DFT results

Formula	Symmetry	Case	Functional	Remark	Result	measured
trigonal Pt2 S8 Se2 Sn3	No. 156	-0.5% uniaxial strain along [11-20]	r²SCAN+D3(BJ)	-	calculated band-gap energy 0.6 eV	-
rhombohedral Cl6 Sn1 Zr1	No. 148	-0.8% uniaxial strain along [0001]	SOGGA	-	min. optical phonon freq. at Γ (imag. as negative) 51.00 1/cm	-
trigonal Ba1 I1 N1 Sr1	No. 164	-	vdW-DF-cx	-	electron effective mass 0.73 m₀	-
orthorhombic Al1 As2 Ga4 Sb3	No. 44	-	GW (G0W0 from r²SCAN)	-	calculated direct gap Eg,dir 1.101 eV	-
hexagonal Hf1 S2 Te2 V1	No. 187	-	SCAN	doubtful: it includes the strain energy of another functional's geometry	formation energy per atom -1.0 eV/atom	-
HgCd3STe3	R3m	-	OFR2	doubtful: the gap is so narrow that the bands may be crossed or inverted	calculated band-gap energy 0.0 eV	-
orthorhombic Hf1 O4 Zr1	No. 31	-	HSEsol	-	calculated band-gap energy 4.6 eV	-
cubic Al1 Ni1 Ru1 Zr1	No. 216	-	WC	-	DOS near EF (about ±0.2 eV) 0.680 states/eV per atom; average electron speed at the Fermi level 3.802 10⁵ m/s	-
rhombohedral Ir1 Ni3 Ta2	No. 166	-	vdW-DF-C09	-	volume 13 A^3/atom	-
K3H3BrCl2I3	P1	-	PBEsol	-	volume 36 A^3/atom	-
hexagonal B1 Fe1	No. 187	+0.75% biaxial strain in the (11-20) plane	LDA	-	DOS near EF (about ±0.2 eV) 0.428 states/eV per atom; average electron speed at the Fermi level 3.713 10⁵ m/s; energy difference ΔE with respect to the unstrained lattice 1.783 meV per atom; mean in-plane normal stress in the tension-positive convention 4.945 GPa	-
tetragonal Mg1 Mo1 Ti2	No. 123	-	HSE06	-	DOS near EF (about ±0.2 eV) 0.616 states/eV per atom; average electron speed at the Fermi level 3.090 10⁵ m/s	-
hexagonal InGaO₃	No. 194	-1.5% uniaxial strain along [11-20]	DD-r²SCANH	-	calculated band-gap energy 4.4 eV	unstrained InGaO3 (β-Ga2O3 type, C2/m): band gap 3.3 eV (approximate)
thortveitite-type Sc₂Ge₂O₇	-	-3% biaxial strain in the (100) plane	PBEsol	-	energy difference ΔE with respect to the unstrained lattice 12.48 meV per atom; mean in-plane normal stress in the tension-positive convention -5.377 GPa	-
orthorhombic Al3 N1 P2	No. 44	-	LDA	-	Hill shear modulus 59.44 GPa; Young's modulus (Voigt–Reuss–Hill average) 152.0 GPa; Voigt-Reuss-Hill Poisson ratio ν_VRH 0.279; Vickers hardness HV from an empirical formula 8.975 GPa; speed of sound (longitudinal, polycrystalline) 8.489 km/s	-
SrPbWO6	P312	-	optB86b-vdW	-	formation energy per atom -2.1 eV/atom	-
Mg4TeS3	Cm	-	r2SCAN	-	formation energy per atom -1.5 eV/atom	-
PtGe	P4/nmm	-	r²SCAN+rVV10	-	volume 16 A^3/atom	PtGe (Pnma): volume 16.14 Å³/atom (diffraction)
MgScZr	P3m1	-	RPA@r²SCAN	-	formation energy per atom 0.0 eV/atom	-
rhombohedral B2 S6 Sn1 Ti1	No. 148	+1% biaxial strain in the (0001) plane, other dimensions held	GLLB-SC	-	calculated direct gap Eg,dir 1.157 eV	-
tetragonal K4 Se1 Te1	No. 123	-	PBEsol	-	bulk modulus K 16 GPa	-
monoclinic Hf1 Se8 Sn1 Ta2	No. 12	-	HISS	-	calculated band-gap energy 0.0 eV	-
LaAuO2	R-3m	+0.5% biaxial strain in the (0001) plane	BLYP	-	min. optical phonon freq. at Γ (imag. as negative) 77.63 1/cm	-
InAl5N4As2	R3	-	PET-OMAD-S (machine-learned potential)	-	volume 16 A^3/atom	-